First-principles data

r²SCAN+rVV10 gives the tetragonal Al₃AsSb₂(100) surface (space group I4̄m2) (4.3 Å thick film) a computed lowest direct bandgap of 1.730 eV.
HSE06 hybrid DFT gives the trigonal Zn₅MgSe₄Te₂(101̄0) surface (space group P31m) (12.4 Å thick film) a computed lowest direct bandgap of 2.837 eV.
HISS+SOC gives the tetragonal BiBaS₂F(100) surface (space group P4/nmm) (10.5 Å thick film) a computed lowest direct bandgap of 0.534 eV.
r²SCAN+rVV10 gives tetragonal HgLi₂SiSe₄ (space group I4̄2m) a computed lowest direct bandgap of 1.742 eV.
HSEsol predicts that rhombohedral ordered MgSe₀.₂₅Te₀.₇₅ (space group R3m) has a computed lowest direct bandgap of 2.706 eV.
r2SCAN meta-GGA predicts that the (010) surface of MgZnS2 (space group Pnma) (9.1 Å film) has a computed lowest direct bandgap of 2.935 eV.
HSE06 hybrid DFT predicts that the rhombohedral Zn₃Hg₂SeTe₄(112̄0) surface (space group R3m) (4.4 Å thick film) has a computed lowest direct bandgap of 2.525 eV.
rev-vdW-DF2 gives a 2D sheet of rhombohedral ZnPS₃ (space group R3̄) (1-layer) a computed lowest direct bandgap of 2.648 eV.
PBEsol+D3(BJ) predicts that orthorhombic Cd₃Mg₂STe₄ (space group Imm2) has a computed lowest direct bandgap of 0.989 eV.
GW (G0W0@r²SCAN) gives rhombohedral TlLaSeTe (space group R3m) a computed lowest direct bandgap of 2.667 eV.
HSE06 hybrid DFT gives a 2D sheet of orthorhombic SnCdSCl₂ (space group Cmcm) (thickness of 2 layers) a computed lowest direct bandgap of 3.525 eV and a hole effective mass mh* harmonically averaged over directions of 2.820 m₀.
DFT (PBEsol) predicts that rhombohedral cesium rubidium copper antimonide (Cs₄RbCuSb₂) (space group R3̄m) has a computed lowest direct bandgap of 1.072 eV.
DFT (PBEsol) gives the hexagonal TiZnO₃(101̄1) surface (16.7 Å thick film) a computed lowest direct bandgap of 2.866 eV. Measurements on bulk TiZnO3 (R-3) find a band gap of 3.1 eV.
GW (G0W0@r²SCAN) gives a 2D sheet of rhombohedral ordered MoSe₁.₇₅S₀.₂₅ (space group R3m) (thickness of 2 layers) a computed lowest direct bandgap of 2.025 eV.
r²SCAN+rVV10 predicts that cubic AcSCl (space group F4̄3m) has a computed lowest direct bandgap of 4.136 eV.
HSE06@PBE gives a (100) slab of monoclinic gallium aluminum phosphide (Ga₂AlP₃) (space group C2) (5.8 Å thick film) a computed lowest direct bandgap of 1.210 eV.
HSE06 hybrid DFT gives the trigonal SnPb₂S₂Se(112̄0) surface (space group P3̄m1) (8.4 Å thick film) a computed lowest direct bandgap of 1.779 eV.
HISS gives a (110) slab of monoclinic zinc molybdenum oxide (ZnMoO₄) (space group P2/c) (7.2 Å thick film) a computed lowest direct bandgap of 4.935 eV. Experiment gives ZnMoO4 (P2/c) an optical gap of 3.17 eV (at an unstated temperature, by optical absorption, on a powder of microcrystals).
WC predicts that a (110) slab of cubic SrCaSn intermetallic (space group F4̄3m) (10.9 Å thick film) has a computed lowest direct bandgap of 0.622 eV.